Computed values

InPSe2S2 (P1, triclinic) / r²SCAN+rVV10 / In-projected mean phonon frequency 119 cm^-1 / P-projected mean phonon frequency 390 cm^-1 / Se-projected mean phonon frequency 140 cm^-1 / S-projected mean phonon frequency 244 cm^-1
tetragonal Sc<sub>5</sub>Sb<sub>4</sub>Te (I4/m) / PBEsol + spin-orbit coupling / a-axis resistivity at 300 K 20 μΩ cm / ρ (I ∥ c) at 300 K 19 μΩ cm
GaAs (P42/mnm) / r²SCAN+rVV10 / vibrational Helmholtz free energy at 50 K 33 meV atom⁻¹ / vibrational Helmholtz free energy at 100 K 29 meV atom⁻¹ / vibrational Helmholtz free energy at 200 K 10 meV atom⁻¹ / vibrational Helmholtz free energy at 298 K -20 meV atom⁻¹ / vibrational Helmholtz free energy at 600 K -153 meV atom⁻¹ / vibrational Helmholtz free energy at 1000 K -388 meV atom⁻¹
In4Se3 (Pnnm), at 300 K / r²SCAN+rVV10 / lattice heat conductivity 0.81 W/(m K) / κ<sub>L</sub> (isotopically pure) 0.81 W/(m K) / lattice thermal conductivity κ<sub>L</sub> for 100 nm grains 0.61 W/(m K) / lattice thermal diffusivity α<sub>L</sub> 0.56 mm²/s / C<sub>V</sub>/V 1.45 MJ/(m³ K) / heat-capacity-weighted anharmonic linewidth (% of frequency) 3.6 [observed: thermal conductivity 0.84 W/(m K) (polycrystal, 323 K, less the electrons' part, laser flash)]
BaW2O6 (C2/m) / r²SCAN+U and HSE06 / static dielectric constant κ 13.5
hexagonal Mo<sub>2</sub>Rb<sub>3</sub>Cl<sub>9</sub> (P6<sub>3</sub>/mmc) / r²SCAN+U+rVV10 / average on-site force constant of Rb 20 N/m / average on-site force constant of Mo 260 N/m / average on-site force constant of Cl 78 N/m
monoclinic Zr<sub>2</sub>Lu<sub>2</sub>O<sub>7</sub> (C2/m) / r²SCAN / static dielectric constant κ 11.0
Li4MoO5 (P-1), electrons / HSE06 + spin-orbit coupling / peak thermoelectric power factor per relaxation time at 300 K 15 ×10¹⁰ W/(m K² s) / peak thermoelectric power factor per relaxation time at 600 K 18 ×10¹⁰ W/(m K² s) / peak thermoelectric power factor per relaxation time at 900 K 17 ×10¹⁰ W/(m K² s)
tetragonal CuSmCaO<sub>3</sub>Cl (P4/nmm) / r²SCAN / Ca root mean square displacement (1D RMSD) at 0 K 0.051 Å / Sm root mean square displacement (1D RMSD) at 0 K 0.032 Å / Cu root mean square displacement (1D RMSD) at 0 K 0.039 Å / O root mean square displacement (1D RMSD) at 0 K 0.059 Å / Cl root mean square displacement (1D RMSD) at 0 K 0.059 Å
tetragonal BeHg<sub>3</sub>S<sub>4</sub> (I-42m) / HSE06 + spin-orbit coupling / S<sub>undoped</sub>(900 K) -520 μV/K
weberite-type TaLa<sub>3</sub>O<sub>7</sub> / r²SCAN / E<sub>coh</sub> (SOC) 7.18 eV/atom
monoclinic YGeF<sub>7</sub> (P2<sub>1</sub>), p-type carriers / HSE06 + spin-orbit coupling (remark: The holes are so heavy that they may hop rather than move in bands, which the calculation assumes) / peak thermoelectric power factor per relaxation time at 300 K 3.5 ×10¹⁰ W/(m K² s) / peak thermoelectric power factor per relaxation time at 600 K 3.3 ×10¹⁰ W/(m K² s) / peak thermoelectric power factor per relaxation time at 900 K 3.7 ×10¹⁰ W/(m K² s)
rhombohedral PtK<sub>4</sub>As<sub>2</sub> (R-3m) / r²SCAN+rVV10 / vibrational Helmholtz free energy at 50 K 18 meV atom⁻¹ / vibrational Helmholtz free energy at 100 K 10 meV atom⁻¹ / vibrational Helmholtz free energy at 200 K -20 meV atom⁻¹ / vibrational Helmholtz free energy at 298 K -62 meV atom⁻¹ / vibrational Helmholtz free energy at 600 K -235 meV atom⁻¹ / vibrational Helmholtz free energy at 1000 K -525 meV atom⁻¹
tetragonal ordered CaGe<sub>0.5</sub>Si<sub>0.5</sub>N<sub>2</sub> (I-4), p-type carriers / HSE06 + spin-orbit coupling / thermopower at 900 K for a doping level of 1e+18 cm⁻³ 841 μV/K / thermopower at 900 K for a doping level of 1e+19 cm⁻³ 643 μV/K / thermopower at 900 K for a doping level of 1e+20 cm⁻³ 445 μV/K / thermopower at 900 K for a doping level of 1e+21 cm⁻³ 250 μV/K
Mg5CdO6 (C2/m) / r²SCAN / average LO phonon energy 77 meV
D022 Al<sub>3</sub>Ta / r²SCAN / ΔE<sub>f</sub> -0.37 eV/atom [observed: formation enthalpy -95.3 kJ/mol (298 K, Knudsen effusion mass spectrometry)]